Compound & Symmetry & System & Theory & Remark & Result & observed \\
\hline
iridium dioxide (IrO$_{2}$) & Pa$\bar{3}$, cubic & Al$_\text{Ir}$ defect, 25% Al & revTPSS & - & density of states within about 0.4 eV of the Fermi level 0.547 states/eV per atom & - \\
ordered GaP$_{0.5}$Sb$_{0.5}$ & - & thin (11$\bar{2}$0)-oriented layer, about 8 Å thick, with Bi for the outermost Sb & r2SCAN+D3(BJ) & - & electron affinity 3.66 eV & - \\
dichromium pentoxide (Cr$_{2}$O$_{5}$) & Pmmn, orthorhombic & two-dimensional crystal, 2 layers & revPBE & doubtful & electron affinity 5.68 eV & - \\
Hf2SeTe3 & P3m1 & - & PBE+D3(BJ) & - & density of states within about 0.4 eV of the Fermi level 0.410 states/eV per atom & - \\
BiSbSe$_{2}$Te & P2/m, monoclinic & two-dimensional crystal, 2 layers & PBE+D3(BJ) & - & ionization potential 5.27 eV & - \\
ordered SnS$_{1.5}$Se$_{0.5}$ & Pmc2$_{1}$, orthorhombic & - & r2SCAN+rVV10 & - & calculated smallest direct gap 1.102 eV & - \\
SnGeSe2 & - & sheet & PBE & - & lattice constant a 4.105 Å; lattice constant b 4.458 Å; mean distance to the nearest neighbour 2.619 Å; height between the outermost atoms 2.682 Å; mean distance from Se to its 3 nearest neighbours 2.717 Å & - \\
intermetallic PtCu$_{2}$(010) slab & Immm, orthorhombic & 9.2 Å film & PBE & - & mean distance to the nearest neighbour 2.593 Å; distance between the film's outermost nuclei 7.355 Å; shortest distance between two atoms 2.569 Å & - \\
GeSiO4 & Cmmm & (010) surface, 6.2 Å film & HSEsol & - & calculated smallest direct gap 3.974 eV & - \\
3R-molybdenum diselenide & - & - & PBE+D3(BJ) & - & volume 19.7 Å³ per atom & - \\
magnesium cadmium zinc selenide Mg$_{3}$CdZn$_{2}$Se$_{6}$ & P3m1, trigonal & Mg$_\text{Zn}^{0}$ defect (site 2 of 2), 36-atom cell, from the pure elements & SCAN & doubtful: it includes the strain energy of another functional's geometry & defect formation energy -1.46 eV & - \\
Mg6HgSn & P4/mmm & Zn substituting for Sn, 1 in 4 & PBE & - & substitution energy 0.49 eV & - \\
tungsten(VI) oxide (WO$_{3}$) & P$\bar{4}$2$_{1}$m, tetragonal & Ta$_\text{W}$ defect, 25% Ta & r2SCAN & - & lattice constant a 7.657 Å; lattice constant c 3.898 Å; mean distance from the doped site to its 6 nearest neighbours 1.964 Å; change in volume per atom 1.856 % & - \\
Ag2Se & P212121 & Bi substituting for Se, 1 in 8 & PBE & - & mean distance from the doped site to its 6 nearest neighbours 3.019 Å; change in volume per atom 5.197 % & - \\
rubidium oxide RbO & Immm, orthorhombic & - & r2SCAN & - & lattice constant a 4.185 Å; lattice constant b 5.995 Å; lattice constant c 7.074 Å; density 3.797 g/cm³; mean distance to the nearest neighbour 2.167 Å; shortest distance between two atoms 1.518 Å & a = 4.201 Å (experimental cell quoted from Crystal Structures 1, on the paper's own axes), density 3.65 g/cm³ (273 K) \\
CuAu-ordered Ga$_{0.5}$Al$_{0.5}$As & P$\bar{4}$m2, tetragonal & - & PBEsol & - & volume 23.0 Å³ per atom & - \\